Within DFT (r2SCAN), monoclinic AuCu3Sn4 (C2/m) (-2.4% biaxial strain in the (100) plane) is found to have an a of 12.63 angstrom, a cell length b of 4.119 angstrom, a lattice constant c of 7.081 angstrom, a crystallographic density Dx of 9.361 g/cm³, an average nearest-neighbor distance of 2.613 angstrom and a shortest Sn–neighbor distance in the first coordination shell of 2.627 angstrom.
AgAlTiSe4 (I-4) was studied in PBEsol+DMFT, where its largest screened d-shell local moment in the paramagnetic phase equals 0.000 μB and its largest instantaneous d-electron local moment equals 1.485 μB.
Within DFT (PBEsol), rhombohedral ErAlB2O6 (R-3) is found to have a net spin moment of 0.30 Bohr magnetons per atom.
Within DFT (PBEsol), rhombohedral SbGa4NAs4 (R3m) is found to have a computed VBM–CBM gap of 0.00 eV.
Within DFT (PBEsol), orthorhombic ordered La2Y2Sn0.5Ge1.5N (Amm2) is found to have a cell volume per atom of 24.7 Å³ per atom.
Within DFT (r2SCAN), triclinic ordered In0.5Ga0.5BP2 (P1) is found to have a cell volume per atom of 16.7 Å³ per atom.
Within PBEsol+D3(BJ), Li2HgSiSe4 (Aem2) is found to have a CBM effective mass of 0.22 m0.
tetragonal CrAs (I4_1md) (on the lattice of VAs) was studied in PBEsol+SOC, where its net spin moment equals 0.49 Bohr magnetons per atom. As measured, CrAs (zincblende, F-43m) has a saturation moment per atom of 1.5 μB (film, 300 K, epitaxial on GaAs(001), field in plane, SQUID magnetometry).
Within hybrid DFT (HSE06), CuGeF4 (C2/c) (at 3 GPa) is found to have a cell volume per atom of 13.0 Å³ per atom.
Within MACE-MPA-0 (machine-learned potential), monoclinic Sc6GeTe3Se2 (C2/m) (on the lattice of Y6GeTe3Se2) is found to have a bulk modulus B0 of 33 GPa.
trigonal Sr6AgPt (P-3) was studied in DFT (PBEsol), where its computed VBM–CBM gap equals 0.00 eV.
tetragonal KInSe2 (I-42d) was studied in hybrid DFT (HSE06), where its computed Eg (direct) equals 2.367 eV and its hole effective mass mh* harmonically averaged over directions equals 0.685 m0. Measurements on KInSe2 (C2/c) find a band gap of 2.71 eV (film, UV/visible spectroscopy).
rhombohedral Mg2NiCu3 (R-3m) was studied in PET-OMat-S (machine-learned potential), where its cell volume per atom equals 14.0 Å³ per atom.
trigonal Fe3Co4Pt3 (P3m1) was studied in MACE-MPA-0 (machine-learned potential), where its second-order elastic constant C44 equals 46.61 GPa, its Poisson's ratio (Voigt–Reuss–Hill average) equals 0.361, its polycrystalline longitudinal elastic wave velocity vl equals 4.605 km/s, its transverse wave speed cT in a polycrystalline solid equals 2.149 km/s and its Debye temperature ΘD from the average sound velocity equals 305.7 K.
rhombohedral KNi2IO6 (R3) was studied in PBE0 (remark: not the ground state), where its cell volume per atom equals 12.1 Å³ per atom.
monoclinic Cu2SiSe3 (Cm) (Cm order) was studied in DFT (PBEsol), where its R(589 nm) equals 33.99 %, its optical constant n at 589 nm equals 3.351, its extinction coefficient at 589 nm equals 1.172, its optical constant n at 193 nm equals 1.896 and its extinction coefficient at 193 nm equals 2.108.
Within hybrid DFT (HSE06), orthorhombic PbPd6Bi (Cmmm) (Cmmm order) is found to have a DOS near EF (about ±0.4 eV) of 0.350 states/eV per atom.
Within GW (G0W0@HSE06), AlBiSe (Pnma) (remark: doubtful) is found to have an optical constant n at 589 nm of 3.670 and an extinction coefficient at 589 nm of 0.294.
Within DFT (r2SCAN), monoclinic Ti2WAl2 (C2/m) (-1.2% biaxial strain in the (001) plane) is found to have a maximum distance from Ti to its first-shell neighbors of 3.336 angstrom and an out-of-plane strain ε⊥ for the (001) orientation of 0.777 %.
Within DFT (r2SCAN), Lu5Se4S (I4/mmm) (-3% biaxial strain in the (001) plane) is found to have an a of 3.778 angstrom, a lattice constant c of 29.26 angstrom, a crystallographic density Dx of 9.727 g/cm³, an average nearest-neighbor distance of 2.677 angstrom, a shortest Lu–neighbor distance in the first coordination shell of 2.558 angstrom and a maximum distance from Lu to its first-shell neighbors of 3.252 angstrom.
monoclinic Na6Fe2O5 (Cm) was studied in hybrid DFT (HSE06), where its computed VBM–CBM gap equals 2.53 eV.
Within optB86b-vdW, CrCo2 (Cmcm) (-2% biaxial strain in the (001) plane) is found to have a DOS near EF (about ±0.2 eV) of 1.127 states/eV per atom.
monoclinic AgSn2InTe4 (P2/m) was studied in hybrid DFT (HSE06) (remark: doubtful: it includes the strain energy of another functional's geometry), where its formation enthalpy equals -0.25 eV per atom.
TiMo2S8 (C2/m) (on the lattice of ZrMo2S8) was studied in r²SCAN+rVV10, where its DOS near EF (about ±0.4 eV) equals 0.249 states/eV per atom.